First-principles data

| formula | symmetry | case | theory | remark | result | expt. |
|---|---|---|---|---|---|---|
| orthorhombic Be2PN3 | Cmc21, No. 36 | - | r²SCAN | - | mean atomic volume 7.8 Å³/atom | - |
| rhombohedral ZnAlPSe | R3m, No. 160 | Si_P defect | r2SCAN, against HSE06's band edges | - | depth ΔE of the deepest defect level from the closer of Ec and Ev 0.94 eV; dopant acceptor ionisation energy from the valence-band edge 0.94 eV | - |
| B2 YCd | - | (111) surface | r²SCAN | - | electron work function 3.25 eV | - |
| Gd3Al5O12 | Ia-3d | interstitial He | r²SCAN | - | E_bind (single He interstitial) -1.58 eV; volume occupied by a single inserted He atom 3.4 Å^3; change in total magnetic moment of the cell on adding one He atom 0.00 Bohr magnetons | - |
| TlF3 | Pnma | - | r²SCAN | - | enthalpy of formation -2.01 eV per atom | formation enthalpy -573.2 kJ/mol, or -1.485 eV/atom (298 K) |
| monoclinic Ca2Zr3O8 | C2/m, No. 12 | - | r2SCAN, of the electrons alone, at long wavelengths | - | Δn 0.212; index of refraction 1.931 | - |
| hexagonal LuCuSn | P63mc, No. 186 | - | r²SCAN | - | ρ_calc 9.69 g/cc; E_hull (compound itself excluded from the hull) 14 meV/atom; cohesive energy of the solid 4.43 eV per atom; electronic density of states at the Fermi level N(EF) 0.12 per eV per atom | - |
| triclinic Ti4VO8 | P1, No. 1 | - | r2SCAN+U+rVV10 | - | largest site-resolved magnetic moment 1.85 Bohr magnetons; net magnetization 0.00 T; energy of the lowest non-ferromagnetic order relative to the ferromagnetic state -16 meV per magnetic atom | - |
| Hf4Co2Cd5 | P2/m | interstitial P | r²SCAN | with one Cd atom pushed out of its site | volume occupied by a single inserted P atom 11.4 Å^3 | - |
| tetragonal AcSnO | P4/nmm, No. 129 | - | r²SCAN | - | B0 60 GPa | - |
| orthorhombic BaHgSe2 | Pmc21, No. 26 | - | r2SCAN+rVV10 | - | B0 37 GPa | - |
| monoclinic Sr16ErSc15O40 | Cm, No. 8 | - | r²SCAN | - | mean atomic volume 14.6 Å³/atom | - |
| monoclinic BaBS3 | P21/c, No. 14 | (10-2) surface | r2SCAN+rVV10 | - | surface formation energy 0.47 J m-2 | - |
| rhombohedral scandium carbodiimide | R-3c, No. 167 | - | r2SCANh | - | calculated band gap Eg 4.49 eV | - |
| orthoferrite YFeO3 | - | ion: Cu, by: interstitial, directions: 1 | a learned potential (on structures that it relaxed and DFT didn't) | - | MLIP migration barrier of interstitial Cu along the lowest-energy path 0.565 eV | - |
| tetragonal HeCa3Al2O6 | I4/mmm, No. 139 | - | r²SCAN | - | ρ_calc 3.54 g/cc; E_hull (compound itself excluded from the hull) 119 meV/atom; cohesive energy of the solid 5.44 eV per atom | - |
| cubic rhodium metal | Fm-3m, No. 225 | (100) surface | r2SCAN+rVV10 | - | electron work function 5.20 eV | work function 5.3 eV (single crystal, (100) face, recommended value from a review of measurements) |
| orthorhombic FeIr2 | Immm, No. 71 | (013) surface | r²SCAN | - | r2SCAN molecular adsorption energy of H2O -0.60 eV | - |
| monoclinic Ni5(TeO3)4Br2 | C2/c, No. 15 | scheme: MBD-FI, parts: layers | HSE06 without dispersion (on r2SCAN+U+rVV10's structures) | - | exfoliation energy E_exf at the HSE06 level with no vdW term 6.8 meV/Å^2 | - |
| NiV2O6 | C2/c | neutral V vacancy, V-rich | r2SCAN+U | - | defect formation energy 10.93 eV | - |
| alpha-zinc diphosphide | - | element: Zn | r2SCAN, initial state alone | - | site-averaged Zn 2p3/2 BE (initial-state approximation) 1020.60 eV; span of 2p3/2 core-level energies over all zinc sites without final-state effects 0.00 eV | - |
| C11b HfPd2 | - | (103) surface | r²SCAN | - | electron work function 4.16 eV | - |
| monoclinic LiBeN | P21/c, No. 14 | - | r2SCAN+rVV10 | - | rigidity modulus 72 GPa; Young's modulus E 174 GPa | - |
| monoclinic Nb2Cr2C3 | C2/m, No. 12 | - | PBEsol | - | mean atomic volume 10.7 Å³/atom | - |